Computed values

According to PBEsol, the ordered Cd0.75Zn0.25Se (010) surface (Cm) (slab thickness = 4.2 Å) has an electron affinity of 3.7 eV.
At the LDA level, a 2D sheet of BiSb3S3Te3 (Cm) (1 layer thick) (remark: doubtful) shows an electron affinity of 5.1 eV.
At the PBE+D3(BJ) level, a 2D sheet of 2H-tin disulfide (2L) shows an electron affinity of 5.2 eV. In experiments on SnS2 (P-3m1), the electron affinity is 4.24 eV.
At the PBEsol level, the ordered Cd0.5Zn0.5Se (11-20) surface (R3m) (slab thickness = 10.3 Å) shows an electron affinity of 4.2 eV.
According to r2SCAN, the (111) surface of Cs2PtI6 (Fm-3m) (6.5 Å film) has an electron affinity of 4.5 eV.
According to PBE+D3, a 2D sheet of ordered InSe0.5S0.5 (P63mc) (1 layer thick) (remark: doubtful) has an electron affinity of 4.4 eV.
According to PBEsol, the GaB2N3 (100) surface (Imm2) (slab thickness = 8.2 Å) has an electron affinity of 3.7 eV.
According to HSE06+D4, the Hg2ZnS2Se (11-20) surface (P3m1) (slab thickness = 6.2 Å) has an electron affinity of 4.2 eV.
According to PBEsol, neutral V_Se (next to 2 Al and 1 Ga) in a sheet of Al2InGaSe4 (supercell of 32 atoms) (remark: doubtful) has an electron affinity of 4.5 eV.
At the PBEsol level, a (110)-oriented slab of barium telluride (ca. 10 Å thick, outermost barium exchanged for cadmium) shows an electron affinity of 5.3 eV.
According to LDA, a 2D sheet of GST124 (R3m) (1 layer thick) (remark: doubtful) has an electron affinity of 4.9 eV.
According to PBEsol, the In3PAs2 (11-20) surface (P3m1) (slab thickness = 6.4 Å) has an electron affinity of 4.6 eV.
According to PBE+D3(BJ), a 2D sheet of platinum disulfide (P-3m1) (3L) has an electron affinity of 4.8 eV.
At the PBE+D4 level, the θ-aluminum oxide (100) surface (slab thickness = 11.6 Å) shows an electron affinity of 2.6 eV. Experiment gives Al2O3 (phase not stated) an electron affinity of 1.35 eV.
At the PBEsol level, the IrCoGeSi (100) surface (P21) (slab thickness = 4.6 Å) shows an electron affinity of 4.8 eV.
At the LDA level, the ordered Sn0.5Ge0.25Si0.25 (11-20) surface (R3m) (6.4 Å thick hydrogen-passivated film) shows an electron affinity of 3.4 eV.
According to PBE, the (100) surface of Sr2HfSnO6 (I4/m) (11.5 Å film) has an electron affinity of 3.3 eV.
At the r2SCAN level, a 2D sheet of SnPbO2 (P4/nmm) (3L) (remark: doubtful) shows an electron affinity of 2.2 eV.
According to PBE, the MgZn2O3 (11-20) surface (P3m1) (slab thickness = 4.9 Å) has an electron affinity of 3.7 eV.
According to PBE, the Cs2Pt3S2Se2 (110) surface (Fmm2) (slab thickness = 5.6 Å) has an electron affinity of 3.1 eV.
At the rev-vdW-DF2 level, a 2D sheet of GeSb2SeTe3 (R3m) (1 layer thick) (remark: doubtful) shows an electron affinity of 5.1 eV.
According to r2SCAN+D4, the wurtzite aluminum arsenide (10-10) surface (P63mc) (slab thickness = 17.4 Å) has an electron affinity of 3.7 eV. Experimentally, AlAs (F-43m) has an electron affinity of 3.5 eV (300 K).
According to PBE, the Ge2BiSbTe5 (010) surface (Cm) (slab thickness = 6.2 Å) has an electron affinity of 3.8 eV.
According to PBEsol+D3, a 2D sheet of ordered InTe0.5Se0.5 (P3m1) (2L) has an electron affinity of 4.4 eV.
According to HSE06@PBE, a (100) film of GaAl2As3 (about 8 Å thick ({110} on the underlying cubic axes), with Sb for the outermost As) has an electron affinity of 3.8 eV.
According to PBE, the ordered In0.4Ga0.6As (100) surface (I-4m2) (slab thickness = 6.2 Å) has an electron affinity of 4.6 eV.
According to LDA, a 2D sheet of rhombohedral germanium selenide (2L) (remark: doubtful) has an electron affinity of 3.9 eV. Measurements on GeSe (Pnma) find an electron affinity of 4.27 eV (ionisation energy less the band gap).
According to PBE, the (110) surface of chalcopyrite CuInS2 (I-42d) (9.9 Å film) has an electron affinity of 4.5 eV. In the lab, CuInS2 (chalcopyrite, I-42d) shows an electron affinity of 4.04 eV.
According to PBE0@PBE, the monoclinic GaAlO3 (100) surface (C2/m) (slab thickness = 11.5 Å) has an electron affinity of 2.6 eV.
At the PBE0@PBE level, the aluminum selenide (010) surface (Cc) (slab thickness = 10.0 Å) shows an electron affinity of 3.5 eV.
According to HSE06@PBE, a 2D sheet of Sb2SSeI2 (Pmc21) (2L) has an electron affinity of 4.4 eV.
At the LDA level, the (100) surface of In2GaP3 (Imm2) (6.0 Å film) shows an electron affinity of 5.0 eV.